{"formula": "Ta5GeB2", "sg": "I4/mcm", "xc": "r²SCAN", "bulk modulus [GPa]": 249}
{"formula": "(1-10) HfNa2O7Si2 surface", "sg": "P-1", "xc": "r²SCAN", "ionization energy [eV]": 5.80}
{"formula": "Mg2SSe2Zn", "sg": "Cmc21", "xc": "r²SCAN", "volume [Å³/atom]": 23.8}
{"formula": "vacancy-ordered double perovskite Br6Cs2Te", "xc": "r2SCAN+rVV10", "energy of formation [eV/atom]": -1.25}
{"formula": "Zr2Rh5Ga", "sg": "P4/mmm", "xc": "r²SCAN", "shear modulus [GPa]": 97, "Young's modulus [GPa]": 253}
{"formula": "MgN2Zr", "sg": "R-3m", "xc": "r²SCAN", "density [g/cm³]": 5.20, "cohesive energy [eV/atom]": 5.84}
{"formula": "AsCuSe", "sg": "Pbcn", "xc": "r²SCAN", "bulk modulus [GPa]": 68}
{"formula": "InGeSe", "sg": "R-3m", "case": "(0001) surface", "xc": "r²SCAN", "surface energy [J/m2]": 0.03}
{"formula": "HInLi2O8P2", "sg": "P21", "xc": "r²SCAN", "net moment [μB/atom]": 0.00}
{"formula": "ScGa", "sg": "Cmcm", "xc": "r²SCAN", "density [g/cm³]": 4.78, "energy above competing phases [meV/atom]": -35, "cohesive energy [eV/atom]": 4.12, "states at Fermi level [per eV per atom]": 0.65}
{"formula": "Bi4Mn3O12Sc", "sg": "C2", "xc": "HSE", "volume [Å³/atom]": 12.8}
{"formula": "NaSr4B3N6", "sg": "Im-3m", "xc": "derived from diffusion Monte Carlo on cohesion (with LDA's fixed nodes) and from the RPA on formation and cohesion (on r2SCAN's orbitals)", "shortfall of the RPA's cohesive energy [eV per atom]": 0.23}
{"formula": "C2NTi3", "sg": "P-3m1", "xc": "r²SCAN", "energy of formation [eV/atom]": -1.34}
{"formula": "Mo4N3", "sg": "Imm2", "xc": "r²SCAN", "shear modulus [GPa]": 185, "Young's modulus [GPa]": 473}
{"formula": "orthorhombic GeMgN2", "xc": "r²SCAN", "bulk modulus [GPa]": 162}
{"formula": "Bi2CuFeO6", "sg": "R3", "xc": "r2SCAN+U+rVV10", "largest atomic moment [μB]": 3.77, "magnetisation [T]": 0.29, "lead of parallel spins over the best other order [meV per magnetic atom]": -216}
{"formula": "B4NbTi2", "sg": "Immm", "xc": "r²SCAN", "energy of formation [eV/atom]": -0.95}
{"formula": "BiCoO3", "sg": "Pnma", "xc": "r2SCAN+U", "largest atomic moment [μB]": 2.90, "magnetisation [T]": 0.00, "lead of parallel spins over the best other order [meV per magnetic atom]": -40, "expt.": "BiCoO3 (tetragonal perovskite, P4mm): ordered moment 3.24 μB (for Co, 5 K, neutron powder diffraction)"}
{"formula": "CaAl2Si2-type As2BaMg2", "xc": "AFQMC on cohesion (against r2SCAN+rVV10)", "correction by AFQMC to the cohesive energy [eV per atom]": -0.23}
{"formula": "BiIn2Se", "sg": "I41/amd", "xc": "r2SCAN+rVV10", "net moment [μB/atom]": 0.00}
{"formula": "AlGeNi6", "sg": "P4/mmm", "xc": "r²SCAN", "volume [Å³/atom]": 11.0}
{"formula": "KO3RbSi", "sg": "Ama2", "xc": "r²SCAN", "energy of formation [eV/atom]": -2.49}
{"formula": "tetragonal Fe2B", "sg": "I4/mcm", "xc": "r²SCAN", "volume [Å³/atom]": 9.2, "expt.": "volume 9.24 Å³/atom (diffraction)"}
{"formula": "AuBaNSr", "sg": "Cmcm", "xc": "r²SCAN", "energy of formation [eV/atom]": -0.75}